{"formula": "Li7N2F", "sg": "Cm", "xc": "r²SCAN", "atomic volume [A^3/atom]": 11.0}
{"formula": "CaIBr", "sg": "P21/c", "xc": "PBE", "magnetic moment [Bohr magnetons per atom]": 0.00}
{"formula": "Pd3Ga", "sg": "I4/mmm", "xc": "PBE", "atomic volume [A^3/atom]": 15.1}
{"formula": "BaAu2Te2", "sg": "Pnma", "xc": "r2SCAN+rVV10", "bulk modulus [GPa]": 44}
{"formula": "CsCuCoS2", "sg": "I-4m2", "xc": "r2SCAN+rVV10", "largest site-resolved magnetic moment [μ_B]": 2.16, "magnetization [T]": 0.00, "E(lowest non-FM order) − E(FM) [meV per magnetic atom]": -103}
{"formula": "Co8Ni3Cu3", "sg": "P-6m2", "xc": "r²SCAN", "remark": "the magnetic order is undecided", "magnetic moment [Bohr magnetons per atom]": 0.00}
{"formula": "Cu4TiS4", "sg": "R3m", "case": "no spin", "xc": "r2SCAN+rVV10", "density [g/cm3]": 4.52, "cohesive energy per atom [eV per atom]": 4.45}
{"formula": "LaVS3", "sg": "Pnma", "xc": "r2SCAN+rVV10", "ΔHf [eV per atom]": -1.91}
{"formula": "Cs2RaSbBr", "sg": "P3m1", "case": "no spin", "xc": "r2SCAN+rVV10", "atomic volume [A^3/atom]": 49.9}
{"formula": "HfW2O8", "sg": "C2/c", "xc": "r2SCANh", "theoretical energy band gap [eV]": 4.84}
{"formula": "Na2GeTeO6", "sg": "Fm-3m", "xc": "r²SCAN", "atomic volume [A^3/atom]": 10.7, "measured": "Na2GeTeO6 (P-31c): volume 11.96 Å³/atom (diffraction)"}
{"formula": "Be4SeF6", "sg": "F-43m", "xc": "r²SCAN", "density [g/cm3]": 2.16, "decomposition energy ΔEd (compound minus competing phases) [meV/atom]": 99, "cohesive energy per atom [eV per atom]": 5.03}